Measurements on SiO2 (P3221) find a volume of 12.55 Å³/atom (diffraction). Calculations on α-quartz SiO2 with rigid-ion Morse (force field) yield an atomic volume of 12.7 A^3/atom.

In the lab, K3NaS2O8 (P-3m1) at ambient pressure shows a volume of 14.59 Å³/atom (diffraction). With GGA-PBEsol, we obtain for K3NaS2O8 in P-3m1 (at 2.5 GPa) an atomic volume of 13.6 A^3/atom.

Measurements on TaSnS2 (P63/mmc) find a volume of 20.49 Å³/atom (diffraction). Calculations on TaSnS2 in P63/mmc, hexagonal with GGA-PBEsol yield an atomic volume of 20.5 A^3/atom.

Calculations on Pb2SbI in P3m1, trigonal with GGA-PBE yield an atomic volume of 42.2 A^3/atom.

With PET-MAD-S 1.6 (machine-learned potential), we obtain for PbSnSb2 in P-6m2, hexagonal an atomic volume of 36.6 A^3/atom.

Measurements on Mg2Cu (Fddd) find a volume of 18.22 Å³/atom (diffraction). With PET-MAD-S 1.6 (machine-learned potential), we obtain for Mg2Cu in P6222, hexagonal an atomic volume of 17.7 A^3/atom.

With GGA-PBEsol, we obtain for CdMnTe2 in P3m1 (remark: not the ground state) an atomic volume of 33.1 A^3/atom.

Calculations on MnSbO3 in P4mm, tetragonal with rev-vdW-DF2 yield an atomic volume of 12.3 A^3/atom.

With GGA-PBEsol, we obtain for ScNbO4 in P-4m2, tetragonal (at 6 GPa) an atomic volume of 10.1 A^3/atom.

As measured, TlI (Pm-3m) has a volume of 36.99 Å³/atom (diffraction). Calculations on CsCl-type TlI in Pm-3m, cubic with SevenNet-l3i5 (machine-learned potential) yield an atomic volume of 38.9 A^3/atom.

Experiment gives Ba2TiO4 (P21/c) a volume of 17.61 Å³/atom (diffraction). With MACE-MPA-0 (machine-learned potential), we obtain for Ba2TiO4 in I4/mmm, tetragonal an atomic volume of 15.7 A^3/atom.

Calculations on ScInAlN3 in I4mm with GGA-PBEsol yield an atomic volume of 10.9 A^3/atom.

Calculations on PbGe2C in P3m1 with LDA yield an atomic volume of 18.6 A^3/atom.

With GGA-PBEsol, we obtain for Pt3Pd in Cmmm, orthorhombic (+0.5% [100] uniaxial strain) an atomic volume of 14.9 A^3/atom.

With Stillinger-Weber (force field), we obtain for HgZn3S3Te in Cm, monoclinic (+1.5% [001] uniaxial strain) an atomic volume of 23.2 A^3/atom.

Calculations on GaAlAsSb in P3m1, trigonal (-0.5% [1-100] uniaxial strain) with r²SCAN yield an atomic volume of 25.8 A^3/atom.